Simulation summary

NaCaP (F4̄3m, no. 216) was studied in r²SCAN, where its atomic volume equals 26 Å³ per atom. Within r²SCAN, Mg₃ZnO₄ (Cm, no. 8) is found to have an atomic volume of 12 Å³ per atom. Within r²SCAN, hafnium diarsenide (HfAs₂) (Pnma, no. 62) is found to have an atomic volume of 19 Å³ per atom. La₂NiSi (Amm2, no. 38) was studied in r²SCAN, where its atomic volume equals 24 Å³ per atom. La₃SnO₆ (R3̄, no. 148) was studied in r²SCAN, where its atomic volume equals 18 Å³ per atom. Within r²SCAN, CsYCu2OI4 (C2/m) is found to have an atomic volume of 32 Å³ per atom. Within PBE0, Li₁₅MnO₇N (Pm, no. 6) is found to have an atomic volume of 8 Å³ per atom. K3Bi2V3O12 (C2/c) was studied in r²SCAN, where its atomic volume equals 16 Å³ per atom. Experimentally, it has a volume of 15.81 Å³/atom (diffraction). Tl₂AgAlF₆ (Fm3̄m, no. 225) was studied in HSE, where its atomic volume equals 16 Å³ per atom. Within r²SCAN, PaPdGa₄Sn (Pmm2, no. 25) is found to have an atomic volume of 20 Å³ per atom. Within r²SCAN, indium(II) telluride (InTe) (P6₃/mmc, no. 194) is found to have an atomic volume of 37 Å³ per atom. When InTe (Fm-3m) is measured, the volume is 29.22 Å³/atom (diffraction). Ba3Zr2S7 (P42/mnm) was studied in r²SCAN+rVV10, where its atomic volume equals 27 Å³ per atom. In experiments on it, the volume is 26.32 Å³/atom (153 K, diffraction). Within r²SCAN, LiBeSnPN₄ (Pc, no. 7) is found to have an atomic volume of 10 Å³ per atom. RbC9 (P63/mmc) was studied in r²SCAN, where its atomic volume equals 13 Å³ per atom. Within r²SCAN, Sr3CaPt2 (C2/m) is found to have an atomic volume of 35 Å³ per atom. Within r²SCANh, Ge₇Si₈SeS₃₂ (P2, no. 3) is found to have an atomic volume of 23 Å³ per atom. Within r²SCAN, Ti₅Re₃OsPd (P4/mmm, no. 123) is found to have an atomic volume of 15 Å³ per atom. KNbTe₂ (R3m, no. 160) was studied in r²SCAN+rVV10, where its atomic volume equals 28 Å³ per atom. Within r²SCAN, Hf₄AsN₄Te (P6̄m2, no. 187) is found to have an atomic volume of 16 Å³ per atom. Sr₂Al₂S₅ (P4₁2₁2, no. 92) was studied in HSE, where its atomic volume equals 26 Å³ per atom. Within r²SCAN+U, Mg3V2O8 (P4332) is found to have an atomic volume of 11 Å³ per atom. CaPbN (P4/nmm, no. 129) was studied in r²SCAN+rVV10, where its atomic volume equals 21 Å³ per atom. Within r²SCAN, Lu5MgAl5SiO18 (P21) is found to have an atomic volume of 10 Å³ per atom. Be₄ZrN₄ (I4/m, no. 87) was studied in r²SCAN, where its atomic volume equals 8 Å³ per atom.